Simulation summary

Ac3GeS2 (space group C2/c) / DFT (r2SCAN) / ρ 7.33 g/cm³ / energy above the lowest-energy combination of other phases -10 meV/atom / cohesive energy of the solid 5.31 eV per atom / total DOS at the Fermi energy 0.29 per eV per atom
NaAg2Al3F12 (space group Cmcm) / hybrid DFT (HSE06) / formation energy from the elements -3.07 eV per atom
Hf3Ti3C2N3 (space group P1) / DFT (r2SCAN) / formation energy from the elements -1.51 eV per atom
antifluorite Mg2Sn (space group Fm-3m) / hybrid DFT (HSE06) (remark: without spin-orbit coupling) / calculated energy band gap 0.20 eV [observed: band gap 0.35 eV (an indirect gap, extrapolated to 0 K)]
RhZr2Te6 (space group C2/m) / DFT (r2SCAN) / average volume per atom 30.9 Å3/atom
YZr2Nb4Ge2Si2 (space group Immm) / DFT (r2SCAN) / formation energy from the elements -0.69 eV per atom
CaAgMg2GaTe5 (space group C222_1) / r2SCAN+rVV10 / average volume per atom 33.9 Å3/atom
Ni2Cu2Zn3 (space group I4/mmm), (107) surface / DFT (r2SCAN) / adsorption energy of intact H2 (r²SCAN) -0.36 eV